DFT results

| compound | space group | system | method | remark | result | experiment |
|---|---|---|---|---|---|---|
| Bi$_2$MgSn | I$\bar{4}$2d, No. 122 | pressure: 3 GPa | DFT-r2SCAN | - | lattice constant a 6.562 Å; lattice constant c 12.99 Å; density 6.662 g/cm³; mean distance to the nearest neighbour 2.816 Å; shortest distance from Mg to its first shell of neighbours 2.801 Å; longest distance from Mg to its first shell of neighbours 2.801 Å | - |
| Hf$_2$Se$_4$Te$_6$Zr$_3$ | Cm, No. 8 | -3% uniaxial deformation along [100] | r2SCAN+D3(BJ) | - | lattice constant a 23.46 Å; lattice constant b 3.889 Å; lattice constant c 9.608 Å; density 6.658 g/cm³; mean distance to the nearest neighbour 2.742 Å; shortest distance from Hf to its first shell of neighbours 2.658 Å | - |
| Al$_3$GaIn$_6$P$_{10}$ | Pm, No. 6 | (100) biaxial strain, ε = -4.5% | DFT-HSE06 | - | lattice constant a 7.225 Å; lattice constant b 3.865 Å; lattice constant c 15.99 Å; density 4.323 g/cm³; mean distance to the nearest neighbour 2.380 Å; shortest distance from Ga to its first shell of neighbours 2.299 Å | - |
| MnFe6Co | P4/mmm | -0.75% uniaxial strain along [001] | DFT-PBEsol | - | lattice constant a 3.950 Å; lattice constant c 5.543 Å; density 8.621 g/cm³; mean distance to the nearest neighbour 2.410 Å; shortest distance from Co to its first shell of neighbours 2.418 Å; longest distance from Co to its first shell of neighbours 2.418 Å | - |
| CGe$_2$Si$_3$ | P$\bar{4}$m2, No. 115 | - | DFT-r2SCAN | - | lattice constant a 3.618 Å; lattice constant c 15.64 Å; density 3.918 g/cm³; mean distance to the nearest neighbour 2.191 Å | - |
| infinite-layer CuO$_2$Sr | - | pressure: 8 GPa | DFT-r2SCAN | - | lattice constant a 3.853 Å; lattice constant c 3.339 Å; density 6.136 g/cm³; mean distance to the nearest neighbour 2.082 Å; shortest distance from O to its first shell of neighbours 1.926 Å; longest distance from O to its first shell of neighbours 1.926 Å | CuO2Sr (Cmcm) at ambient pressure: density = 5.32 g/cm³ (single crystal, X-ray density); CuO2Sr (tetragonal, P4/mmm) at ambient pressure: a = 3.93, c = 3.43 Å |
| thallium astatide (TlAt) | Fm$\bar{3}$m, No. 225 | - | DFT-r2SCAN | - | lattice constant a 7.162 Å; density 7.492 g/cm³; mean distance to the nearest neighbour 3.581 Å | - |
| OF2 | Pnma | at 6 GPa | r2SCAN+D3(BJ) | doubtful | lattice constant a 9.096 Å; lattice constant b 2.799 Å; lattice constant c 4.875 Å; density 2.889 g/cm³; mean distance to the nearest neighbour 1.412 Å; shortest distance from O to its first shell of neighbours 1.411 Å | - |
| manganese(III) sulfide (Mn$_2$S$_3$) | R$\bar{3}$c, No. 167 | (0001) biaxial strain, ε = -1.5% | DFT-PBEsol | - | lattice constant a 5.598 Å; lattice constant c 15.76 Å; density 4.798 g/cm³; mean distance to the nearest neighbour 2.255 Å; shortest distance from Mn to its first shell of neighbours 2.255 Å; longest distance from Mn to its first shell of neighbours 2.298 Å | - |
| As$_4$Ni$_2$Pd$_2$TiZr$_2$ | Pm, No. 6 | (001) biaxial strain, ε = -3% | DFT-r2SCAN | - | lattice constant a 6.266 Å; lattice constant b 3.722 Å; lattice constant c 7.566 Å; density 8.096 g/cm³; mean distance to the nearest neighbour 2.458 Å; shortest distance from Ni to its first shell of neighbours 2.334 Å | - |
| CuAu-ordered CuInS2 | P-4m2 | -0.5% uniaxial strain along [110] | DFT-HSE06 | - | lattice constant a 3.938 Å; lattice constant c 5.525 Å; density 4.699 g/cm³; mean distance to the nearest neighbour 2.373 Å; shortest distance from S to its first shell of neighbours 2.339 Å; longest distance from S to its first shell of neighbours 2.476 Å | unstrained CuInS2 (chalcopyrite, I-42d): density = 4.75 g/cm³; unstrained CuInS2 (P-4m2): a = 3.932, c = 5.498 Å (single crystal, single-crystal X-ray diffraction) |
| PtMoS4 | C2/m | - | r2SCAN+rVV10 | - | lattice constant a 12.28 Å; lattice constant b 3.402 Å; lattice constant c 6.192 Å; density 6.161 g/cm³; mean distance to the nearest neighbour 2.407 Å; β of the conventional cell 119.1 ° | - |
| carbon disulphide (CS$_2$) | Cmce, No. 64 | (010) biaxial strain, ε = +3% | HSE06+D3 | - | lattice constant a 6.848 Å; lattice constant b 5.408 Å; lattice constant c 9.840 Å; density 1.388 g/cm³; mean distance to the nearest neighbour 1.543 Å; shortest distance from C to its first shell of neighbours 1.543 Å | CS2 (Cmce): a = 6.344, b = 5.524, c = 8.997 Å (single crystal, 143 K, single-crystal X-ray diffraction, on the paper's own axes); unstrained CS2 (Cmce): density = 1.554 g/cm³ |
| CInSSc | P2/m, No. 10 | +1% uniaxial deformation along [001] | DFT-r2SCAN | - | lattice constant a 6.074 Å; lattice constant b 3.506 Å; lattice constant c 6.463 Å; density 5.227 g/cm³; mean distance to the nearest neighbour 2.421 Å; shortest distance from S to its first shell of neighbours 2.679 Å | - |
| LaPt$_2$Zn$_2$ | P4/mmm, No. 123 | - | DFT-PBEsol | - | lattice constant a 4.122 Å; lattice constant c 5.628 Å; density 11.46 g/cm³; mean distance to the nearest neighbour 2.676 Å | - |
| As$_2$In$_6$PSb$_3$ | Cm, No. 8 | - | DFT-r2SCAN | - | lattice constant a 23.15 Å; lattice constant b 4.454 Å; lattice constant c 7.722 Å; density 5.465 g/cm³; mean distance to the nearest neighbour 2.670 Å; β of the conventional cell 109.5 ° | - |
| Ge$_3$NiY$_2$ | P6/mmm, No. 191 | - | DFT-r2SCAN | - | lattice constant a 8.155 Å; lattice constant c 4.080 Å; density 6.423 g/cm³; mean distance to the nearest neighbour 2.541 Å; shortest distance from Y to its first shell of neighbours 3.080 Å; longest distance from Y to its first shell of neighbours 3.188 Å | - |
| BiPbPd$_6$ | Cmmm, No. 65 | P4/mmm ordering | DFT-r2SCAN | - | lattice constant a 5.782 Å; lattice constant b 5.783 Å; lattice constant c 8.156 Å; density 12.84 g/cm³; mean distance to the nearest neighbour 2.882 Å | - |
| Ta2MoGe2Si4 | C2 | at 9 GPa | DFT-r2SCAN | - | lattice constant a 4.696 Å; lattice constant b 8.219 Å; lattice constant c 6.527 Å; density 9.432 g/cm³; mean distance to the nearest neighbour 2.534 Å; shortest distance from Mo to its first shell of neighbours 2.534 Å | - |
| BeNa$_2$P$_2$Pb | P3m1, No. 156 | - | DFT-HSE06 | - | lattice constant a 3.802 Å; lattice constant c 10.48 Å; density 4.102 g/cm³; mean distance to the nearest neighbour 2.594 Å; shortest distance from Pb to its first shell of neighbours 2.619 Å; longest distance from Pb to its first shell of neighbours 2.619 Å | - |
| V7Sn | I4/mmm | - | DFT-PBEsol | - | lattice constant a 4.260 Å; lattice constant c 12.25 Å; density 7.100 g/cm³; mean distance to the nearest neighbour 2.568 Å | - |
| As$_4$Ga$_7$P$_2$Sb | R3m, No. 160 | - | DFT-r2SCAN | - | lattice constant a 4.011 Å; lattice constant c 68.85 Å; density 5.045 g/cm³; mean distance to the nearest neighbour 2.431 Å | - |
| Ag$_2$Ge$_2$Sm | I4/mmm, No. 139 | (001) biaxial strain, ε = +1% | DFT-PBEsol | - | lattice constant a 4.326 Å; lattice constant c 10.71 Å; density 8.472 g/cm³; mean distance to the nearest neighbour 2.670 Å; shortest distance from Ag to its first shell of neighbours 2.615 Å; longest distance from Ag to its first shell of neighbours 2.615 Å | unstrained Ag2Ge2Sm (I4/mmm): a = 4.231, c = 11.055 Å (single crystal, 295 K, single-crystal X-ray diffraction) |
| CH$_3$Cl$_3$Sn | Pnma, No. 62 | - | HSE06+D3 | - | lattice constant a 6.393 Å; lattice constant b 10.06 Å; lattice constant c 10.65 Å; density 2.329 g/cm³; mean distance to the nearest neighbour 1.679 Å; shortest distance from H to its first shell of neighbours 1.087 Å | a = 6.411, b = 9.564, c = 10.637 Å (293 K, diffraction, on the paper's own axes) |